First-principles data

* Rh4Pd4Zn6Te (P4mm, tetragonal): DFT-r2SCAN shear modulus 46 GPa, Young's modulus 126 GPa
* CrSi2 (I4/mmm, tetragonal): DFT-r2SCAN shear modulus 191 GPa, Young's modulus 442 GPa [experiment: CrSi2 (P6222): shear modulus 147 GPa, Young's modulus 354.6 GPa (single crystal)]
* andradite (Ca3Fe2Si3O12): r2SCAN+U shear modulus 88 GPa, Young's modulus 222 GPa [experiment: shear modulus 90 GPa (andradite garnet)]
* CsCu4As2 (R-3m, rhombohedral): r2SCAN+rVV10 shear modulus 22 GPa, Young's modulus 58 GPa
* CsLiGa2Te2Se2 (P21/m, monoclinic): r2SCAN+rVV10 shear modulus 11 GPa, Young's modulus 28 GPa
* YPtAlO5 (Pbam, orthorhombic): DFT-r2SCAN shear modulus 90 GPa, Young's modulus 233 GPa
* WPd (Pmma, orthorhombic): DFT-PBEsol shear modulus 119 GPa, Young's modulus 313 GPa
* BaScO2F (P4/mmm, tetragonal): DFT-r2SCAN shear modulus 80 GPa, Young's modulus 199 GPa
* Ti2Si (I4/mcm, tetragonal): DFT-r2SCAN shear modulus 109 GPa, Young's modulus 264 GPa
* Ba4Zn3Al4Si16 (P-43n, cubic): DFT-r2SCAN shear modulus 28 GPa, Young's modulus 73 GPa
* ZrW3N6 (P63/mcm): DFT-r2SCAN shear modulus 139 GPa, Young's modulus 349 GPa
* ordered CdTe0.5S0.5 (P-4m2, tetragonal): r2SCAN+rVV10 shear modulus 14 GPa, Young's modulus 39 GPa
* LiRe3N6 (P63/mcm, hexagonal): DFT-r2SCAN shear modulus 63 GPa, Young's modulus 160 GPa
* TiTa(PO4)3 (R-3): DFT-r2SCAN shear modulus 45 GPa, Young's modulus 113 GPa
* Sr3SiO5 (Pa-3, cubic): DFT-PBEsol shear modulus 44 GPa, Young's modulus 115 GPa
* PoO(TeO3) (Pnma, orthorhombic): r2SCAN+rVV10 shear modulus 31 GPa, Young's modulus 79 GPa